Calculated properties

Mg2Sc in P63/mmc
functional: DFT (r2SCAN)
density of states within about 0.4 eV of the Fermi energy: 0.974 states/eV per atom

rhombohedral ordered InAs0.5Sb0.5 in R-3m, no. 166, neutral As on the Sb site, cell size N_atoms = 28
functional: DFT (PBE)
density of states within about 0.4 eV of the Fermi energy: 0.534 states/eV per atom

barringerite (Fe2P)
functional: DFT (PBEsol)
density of states within about 0.4 eV of the Fermi energy: 0.982 states/eV per atom
electron spin polarization in an energy window around EF: -49.21 %
maximum spin magnetic moment on a single atom: 2.142 μB
expt.: ordered moment 2.2 μB (for Fe, the largest, at the site with five P neighbours, by neutron diffraction)

SnGeSi3 in R3m, P substituting for Si (site 2 of 6), 1 in 18
functional: rev-vdW-DF2
remark: doubtful
density of states within about 0.4 eV of the Fermi energy: 0.138 states/eV per atom

tetragonal Mg2 Mn2 N1 in P4/mmm, no. 123
functional: DFT (PBE)
remark: not the ground state
density of states within about 0.4 eV of the Fermi energy: 0.682 states/eV per atom
electron spin polarization in an energy window around EF: -24.75 %
maximum spin magnetic moment on a single atom: 3.617 μB

WMo2ReS8 in Pmm2
functional: rev-vdW-DF2
density of states within about 0.4 eV of the Fermi energy: 0.253 states/eV per atom

tetragonal O4 Ti1 V1 in P-421m, no. 113, neutral vanadium on the Ti site, cell size N_atoms = 24
functional: DFT (r2SCAN)
density of states within about 0.4 eV of the Fermi energy: 0.318 states/eV per atom
electron spin polarization in an energy window around EF: 99.31 %
total spin moment ms of the cell: 5 μB
maximum spin magnetic moment on a single atom: 1.176 μB

milotaite (PdSbSe), neutral Se monovacancy, cell size N_atoms = 24
functional: AM05
density of states within about 0.4 eV of the Fermi energy: 0.409 states/eV per atom

monoclinic Nb1 S2 Se2 W1 in Pm, no. 6
functional: GFN1-xTB (tight binding)
density of states within about 0.4 eV of the Fermi energy: 0.602 states/eV per atom

Be4NiSi in F-43m, As substituting for Si, 1 in 8
functional: DFT (PBEsol)
remark: doubtful
density of states within about 0.4 eV of the Fermi energy: 0.245 states/eV per atom

hexagonal Al1 C2 Ge1 Ti4 in P-6m2, no. 187, neutral Al monovacancy, -1.2% biaxial epitaxial strain on (0001) (ordered-phase indexing), 32-atom simulation cell
functional: DFT (PBE)
density of states within about 0.4 eV of the Fermi energy: 0.520 states/eV per atom

D019 ZrNi3 in P63/mmc, no. 194, neutral Ni monovacancy, cell size N_atoms = 24
functional: AM05
density of states within about 0.4 eV of the Fermi energy: 0.405 states/eV per atom

orthorhombic Fe5 Ni3 in C222, no. 21, Zn atom occupying a Fe lattice site (site 3 of 4), +2% biaxial strain in the (001) plane (cubic {110}), 20% Zn substitution
functional: LDA (VWN)
density of states within about 0.4 eV of the Fermi energy: 1.060 states/eV per atom
electron spin polarization in an energy window around EF: -40.64 %
total spin moment ms of the cell: 11.27 μB
maximum spin magnetic moment on a single atom: 2.493 μB

orthorhombic Ge2 Nb1 O8 Ti1 in C222, no. 21
functional: DFT (PBEsol)
remark: doubtful
density of states within about 0.4 eV of the Fermi energy: 0.327 states/eV per atom
electron spin polarization in an energy window around EF: 35.12 %

hexagonal ordered Mo0.5W0.5N in P-6m2, no. 187, Sn atom occupying a Mo lattice site (site 1 of 2), doped with 11.1% tin
functional: DFT (PBEsol)
density of states within about 0.4 eV of the Fermi energy: 0.409 states/eV per atom

hexagonal Au5 Pt6 Zn1 in P-6m2, no. 187, Ag atom occupying an Au lattice site (site 2 of 3), doped with 20% silver
functional: MS2
density of states within about 0.4 eV of the Fermi energy: 0.490 states/eV per atom

trigonal Pt1 Se1 Te1 in P3m1, no. 156
functional: DFT (r2SCAN)
density of states within about 0.4 eV of the Fermi energy: 0.297 states/eV per atom

monoclinic N6 Ti5 Zr1 in C2/m, no. 12, neutral N monovacancy (next to 5 Ti and 1 Zr), cell size N_atoms = 36
functional: DFT (r2SCAN)
density of states within about 0.4 eV of the Fermi energy: 0.394 states/eV per atom

monoclinic Mo2 Ni1 Pt4 Si5 in Pm, no. 6
functional: DFT (PBEsol)
density of states within about 0.4 eV of the Fermi energy: 0.463 states/eV per atom

MoReS2Te2 in Imm2
functional: DFT (r2SCAN)
density of states within about 0.4 eV of the Fermi energy: 0.388 states/eV per atom

cubic C3 Ge1 Si4 in P-43m, no. 215
functional: DFT (LDA)
remark: doubtful
density of states within about 0.4 eV of the Fermi energy: 0.121 states/eV per atom

VPd3Ni2Si3 in Amm2
functional: SCAN
density of states within about 0.4 eV of the Fermi energy: 0.501 states/eV per atom
electron spin polarization in an energy window around EF: -11.08 %
maximum spin magnetic moment on a single atom: 1.806 μB

orthorhombic Cu1 O2 Sr1 in Cmcm, no. 63, P atom occupying an O lattice site (3-fold site), doped with 25% phosphorus
functional: DFT (LDA)
density of states within about 0.4 eV of the Fermi energy: 0.285 states/eV per atom

orthorhombic Mo1 Si6 W2 in Fmmm, no. 69, neutral Si on the W site, cell size N_atoms = 27
functional: DFT (PBE)
density of states within about 0.4 eV of the Fermi energy: 0.232 states/eV per atom